Q: What does DFT-LDA give for ordered In₀.₅Ga₀.₅As in P3m1, no. 156?
A: The cell volume per atom is 24.9 Å3/atom.

Task: estimate the DFT (PBE) result for Y3NbO7 in Cmmm (at 10 GPa).
Answer: cell volume per atom 12.8 Å3/atom

Q: What does DFT (PBEsol) give for AlBP₂ in C2/m, no. 12?
A: The cell volume per atom is 14.5 Å3/atom.

Q: What does GFN1-xTB (tight binding) give for 2H-WSe2 in P63/mmc (-1% biaxial strain in the (0001) plane)?
A: The cell volume per atom is 18.5 Å3/atom.
Measurements on unstrained WSe2 (P63/mmc) find a volume of 20.15 Å³/atom (diffraction).